DFT results

## Ac₂O₂BrCl (space group #99), S_Cl center, 1 out of 4
r2SCAN results
calculated largest energy gap near the Fermi level: 3.484 eV
calculated gap between the highest occupied and lowest unoccupied levels: 0.763 eV

## ordered Hf₀.₅Zr₀.₅S₂ (space group #164), neutral Hfᵢ center, supercell of 24 atoms
SCAN results
calculated largest energy gap near the Fermi level: 0.451 eV
calculated gap between the highest occupied and lowest unoccupied levels: 0.000 eV

## Cs2MnTe2 (space group C2/c), Fe substituting for Mn, 1 in 6
r2SCAN0 results
calculated largest energy gap near the Fermi level: 4.113 eV
calculated gap between the highest occupied and lowest unoccupied levels: 4.113 eV
total magnetization of the cell: 1 μB
largest local spin magnetic moment μ_spin: 4.503 μB

## WMoS2Te2 (space group P3m1), neutral S vacancy (next to 3 W), 24-atom cell
HSE06@PBE results
calculated largest energy gap near the Fermi level: 0.842 eV
calculated gap between the highest occupied and lowest unoccupied levels: 0.842 eV

## In₄AsPO₁₀ (space group #1)
HSEsol results
calculated largest energy gap near the Fermi level: 2.688 eV
calculated gap between the highest occupied and lowest unoccupied levels: 2.688 eV

## WMo₃S₂Se₆ (space group #8), neutral Va_Se center (site 5 of 6), supercell of 24 atoms
HSE06@PBE results
calculated largest energy gap near the Fermi level: 0.569 eV
calculated gap between the highest occupied and lowest unoccupied levels: 0.569 eV

## In₂GaAlO₆ (space group #187)
HSE06 results
calculated largest energy gap near the Fermi level: 3.516 eV
calculated gap between the highest occupied and lowest unoccupied levels: 3.516 eV

## ordered SnS₀.₇₅Se₀.₂₅ (space group #44)
PBE results
calculated largest energy gap near the Fermi level: 0.314 eV
calculated gap between the highest occupied and lowest unoccupied levels: 0.314 eV
measured: SnS0.75Se0.25 (alloy, orthorhombic, Pnma): smallest direct gap 1.2 eV (film, UV-Vis transmission)